Calculated properties

r2SCAN run on triclinic ordered Mg0.5Cd0.5S (P1) finished: εs = 8.8
PBEsol run on monoclinic Mg4ZnCdS6 (C2/m), P = 10 GPa finished: εs = 15.2
PBEsol run on rhombohedral LaSbO3 (R3m) finished: εs = 9.3
PBEsol+U run on AgZnPO4 (I-4), +1.6% biaxial strain in the (001) plane finished: εs = 7.2
PBEsol run on cubic Sr3PbS4 (Pm-3m) finished: εs = 53.3
r2SCAN run on monoclinic K2PbSTe (P2_1/m), shear strain of +1.2% between the [100] and [010] directions finished: εs = 9.3
r2SCAN run on trigonal magnesium hexafluorostannate (P312) finished: εs = 5.1
r2SCAN run on monoclinic K3La3S3TeSe2 (Cm) finished: εs = 12.3
r2SCAN run on rhombohedral Rb3LuCl6 (R-3) finished: εs = 5.8
PBEsol run on monoclinic TlAlCl2F4 (C2/m), keeping the TlGaCl2F4 lattice finished: εs = 9.4
r2SCAN run on rhombohedral SrMg2As2O8 (R-3) (remark: doubtful: two programs disagree under PBEsol) finished: εs = 16.1
r2SCAN run on monoclinic ordered SrTa0.5Nb0.5F7 (Pm) finished: εs = 8.5
r2SCAN run on rhombohedral Li2HfBr6 (R-3) finished: εs = 8.1
r2SCAN run on CaZn7O8 (P3m1), +2.25% biaxial strain in the (10-10) plane finished: εs = 9.3
r2SCAN run on monoclinic Na3YP2O8 (C2/m) finished: εs = 16.0
r2SCAN run on alpha-Zn2V2O7 (C2/c), +2.25% shear strain between [010] and [100] finished: εs = 9.5 [measured: unstrained Zn2V2O7 (C2/c): static permittivity = 9.67 (polycrystal, microwave dielectric measurement)]
r2SCAN run on rhombohedral ordered Zn0.5Hg0.5TiO3 (R3), +2.4% strain along [0001], no Poisson relaxation finished: εs = 31.0
PBEsol run on orthorhombic mercuric fluoride (Pnma) (remark: doubtful) finished: εs = 16.8
r2SCAN+D4 run on ZnO2 (Pa-3), +1% biaxial strain in the (110) plane, other dimensions held finished: εs = 10.2
PBEsol run on trigonal ordered Na0.5K0.5Se0.5S0.5 (P3m1) finished: εs = 10.7
PBEsol run on rhombohedral AlB4N5 (R3m) finished: εs = 8.3
PBEsol run on tetragonal ordered AlAs0.5Sb0.5 (P-4m2) (remark: doubtful) finished: εs = 13.0
r2SCAN run on orthorhombic AgCd2GaSe2S2 (Fmm2) (remark: doubtful) finished: εs = 9.8
PBEsol run on rhombohedral cesium trifluoride (R-3m) finished: εs = 7.4
PBEsol run on monoclinic Rb2AuCuSe2 (C2/m) finished: εs = 8.6
PBEsol run on rhombohedral ordered Cd0.6Zn0.4S0.8Se0.2 (R3m) (remark: doubtful) finished: εs = 10.2
PBEsol run on monoclinic CaCdZnO3 (P2_1/m) (remark: doubtful: two programs disagree under PBEsol) finished: εs = 24.5
PBEsol run on rhombohedral Pb3SnO6 (R-3) finished: εs = 48.0
PBEsol run on orthorhombic La4Se3SF4 (Fmm2) (remark: doubtful) finished: εs = 18.4
PBEsol run on hexagonal Y2CN2O2 (P6_3/mmc), +2.25% uniaxial deformation along [0001] finished: εs = 12.1
r2SCAN run on monoclinic zirconium molybdate (C2/c), -2.4% uniaxial deformation along [010] finished: εs = 13.8
PBEsol run on Cs3TaSe2Po2 (Fmm2) finished: εs = 8.0